DFT results

[r²SCAN] BNb2 (P-3m1), at the lattice parameters of Nb2C: density of states N(E) averaged over approximately E_F ± 0.2 eV = 0.553 states/eV per atom, mean carrier speed at the Fermi energy = 4.543 10⁵ m/s
[LDA] Cl2Fe (R-3m): density of states N(E) averaged over approximately E_F ± 0.2 eV = 0.663 states/eV per atom, mean carrier speed at the Fermi energy = 1.704 10⁵ m/s, spin polarization around the Fermi energy = -100 %, largest single-site spin moment (m_max) = 3.558 μB; vs measured: ordered moment 4.5 μB (CdCl2 type, for Fe, extrapolated to 0 K)
[LAK] HfTiN2 (P4/mmm), +2.4% shear strain between [100] and [001]: density of states N(E) averaged over approximately E_F ± 0.2 eV = 0.408 states/eV per atom, mean carrier speed at the Fermi energy = 7.384 10⁵ m/s, strain energy per atom = 2.787 meV atom⁻¹, τ = 3.520 GPa
[WC] rock-salt CNb: density of states N(E) averaged over approximately E_F ± 0.2 eV = 0.365 states/eV per atom, mean carrier speed at the Fermi energy = 8.111 10⁵ m/s
[GGA-PBE] Co (Fm-3m): density of states N(E) averaged over approximately E_F ± 0.2 eV = 1.192 states/eV per atom, mean carrier speed at the Fermi energy = 3.674 10⁵ m/s, spin polarization around the Fermi energy = -74.48 %, G_Hill = 101.7 GPa, VRH-averaged elastic modulus E = 263.4 GPa, c11 = 293.3 GPa; vs measured: Young's modulus 199.7 GPa (β (fcc), 298 K), C11 225 GPa (298 K); Co (P63/mmc): shear modulus 76.3 GPa
[GFN1-xTB (tight binding)] B3N4Sb (Imm2), at the lattice parameters of AlB3N4 (remark: doubtful: it relaxed to a cell whose proportions differ from the given one's by over 8%): density of states N(E) averaged over approximately E_F ± 0.2 eV = 0.448 states/eV per atom
[GGA-PBE] MgCuO2 (P-6m2): density of states N(E) averaged over approximately E_F ± 0.2 eV = 0.452 states/eV per atom, mean carrier speed at the Fermi energy = 2.943 10⁵ m/s
[GGA-PBE] ordered Al1.5Ga0.5NAs (Fmm2): density of states N(E) averaged over approximately E_F ± 0.2 eV = 0.157 states/eV per atom
[GGA-PBE] CaN2Ti (P-6m2) (remark: doubtful): density of states N(E) averaged over approximately E_F ± 0.2 eV = 0.050 states/eV per atom
[GGA-PBE] SrNbO3 (Imma): density of states N(E) averaged over approximately E_F ± 0.2 eV = 0.258 states/eV per atom
[LDA] Hg2STe (R3m): density of states N(E) averaged over approximately E_F ± 0.2 eV = 0.084 states/eV per atom
[LDA] PtTe (R-3m), -3.6% biaxial strain in the (10-10) plane: density of states N(E) averaged over approximately E_F ± 0.2 eV = 0.475 states/eV per atom, mean carrier speed at the Fermi energy = 8.119 10⁵ m/s
[r²SCAN] ZrSnSe4, sheet, on the lattice of TiSnSe4: density of states N(E) averaged over approximately E_F ± 0.2 eV = 0.159 states/eV per atom
[LDA] Ni4N (Pm-3m), +1% biaxial strain in the (110) plane, other dimensions held: density of states N(E) averaged over approximately E_F ± 0.2 eV = 1.578 states/eV per atom, spin polarization around the Fermi energy = -35.31 %, largest single-site spin moment (m_max) = 0.579 μB, strain energy per atom = 3.058 meV atom⁻¹, average of the two in-plane principal stresses (tension taken as positive) = 5.305 GPa
[GGA-PBEsol] InLi2Sn (Fm-3m), at a pressure of 8 GPa: density of states N(E) averaged over approximately E_F ± 0.2 eV = 0.240 states/eV per atom
[GGA-PBEsol] rutile O2V, +0.8% (100) biaxial strain: density of states N(E) averaged over approximately E_F ± 0.2 eV = 0.508 states/eV per atom, spin polarization around the Fermi energy = 88.43 %, largest single-site spin moment (m_max) = 1.027 μB, strain energy per atom = 1.042 meV atom⁻¹, average of the two in-plane principal stresses (tension taken as positive) = 2.440 GPa
[r²SCAN] hcp Nb: density of states N(E) averaged over approximately E_F ± 0.2 eV = 1.318 states/eV per atom, mean carrier speed at the Fermi energy = 4.945 10⁵ m/s
[LDA] S6TiWZr, 2D form: density of states N(E) averaged over approximately E_F ± 0.2 eV = 0.591 states/eV per atom
[GGA-PBE] NiPdPtRu (Pmmm): density of states N(E) averaged over approximately E_F ± 0.2 eV = 1.488 states/eV per atom, mean carrier speed at the Fermi energy = 3.041 10⁵ m/s
[r²SCAN] L21 Co2MnTi (remark: doubtful): density of states N(E) averaged over approximately E_F ± 0.2 eV = 0.347 states/eV per atom, mean carrier speed at the Fermi energy = 4.145 10⁵ m/s, spin polarization around the Fermi energy = 78.68 %, G_Hill = 97.13 GPa, VRH-averaged elastic modulus E = 244.1 GPa, c11 = 259.5 GPa
[r²SCAN] CoPdSi2 (P21), uniaxially strained by -2.4% along [100]: density of states N(E) averaged over approximately E_F ± 0.2 eV = 0.396 states/eV per atom, strain energy per atom = 3.285 meV atom⁻¹, axial stress under uniaxial loading (tensile positive) = -3.603 GPa
[r²SCAN] CGePb2 (R3m): density of states N(E) averaged over approximately E_F ± 0.2 eV = 0.408 states/eV per atom, mean carrier speed at the Fermi energy = 7.657 10⁵ m/s
[GGA-PBEsol] As2B3GaSb2 (P3m1), at a pressure of 8 GPa: density of states N(E) averaged over approximately E_F ± 0.2 eV = 0.083 states/eV per atom
[PBE+SOC] C2Hf4N3Zr (Imm2): density of states N(E) averaged over approximately E_F ± 0.2 eV = 0.267 states/eV per atom